LDA run on AlB7N8 (space group Cm) finished: computed smallest direct gap = 1.922 eV
HSE06@PBE run on MgTe (space group P63/mmc) finished: computed smallest direct gap = 1.308 eV; vs measured: MgTe (F-43m): band gap = 3.5 eV (quoted in the Experimental column of Table 1)
B3LYP run on Sr2SnTiO6 (space group P4/mmm), started as P4/mmm finished: computed smallest direct gap = 4.042 eV
HSE06@PBE run on Al5As8Ga3 (space group P3m1), P3m1 order with 12% unlike pairs finished: computed smallest direct gap = 1.631 eV
HSE06 run on Al2Ga2InN7Sc2 (space group Imm2) finished: computed smallest direct gap = 2.746 eV
rev-vdW-DF2 run on Sn4AsF4Cl (space group Cm), +3% biaxial strain in the (010) plane finished: computed smallest direct gap = 0.714 eV
PBE+D3(BJ)-ATM run on MgZnAsF (space group P3m1), at 6 GPa finished: computed smallest direct gap = 1.016 eV
HSE06@PBE run on AsLi3 (space group P63/mmc) finished: computed smallest direct gap = 2.462 eV
HSE06@PBE run on Ge2O8SiSn (space group P1), -1.5% biaxial strain in the (001) plane finished: computed smallest direct gap = 5.214 eV
HSE06@PBE run on BiCl6LiTl2 (space group P4/mmm) finished: computed smallest direct gap = 2.166 eV
PBEsol run on As2CdMgO7 (space group C2), on the lattice of MgZnAs2O7 finished: computed smallest direct gap = 2.539 eV
PBE run on HfS4Ti (space group P-3m1) finished: computed smallest direct gap = 0.411 eV
PBEsol run on S6SnTiZr, atomically thin sheet, on the lattice of ZrTiSnSe6 finished: computed smallest direct gap = 1.110 eV
LDA run on MoSSe, atomically thin sheet, +1.6% uniaxial strain in its plane, at right angles to a shortest lattice vector finished: computed smallest direct gap = 1.687 eV
PBEsol run on BAl2Sb3 (space group I-4m2) (remark: doubtful: the gap is so narrow that the bands may be crossed or inverted) finished: computed smallest direct gap = 0.071 eV
PBEsol+D3 run on CdO3Sn (space group R32) finished: computed smallest direct gap = 0.630 eV; vs measured: CdO3Sn (Pnma): band gap = 3.0 eV (powder)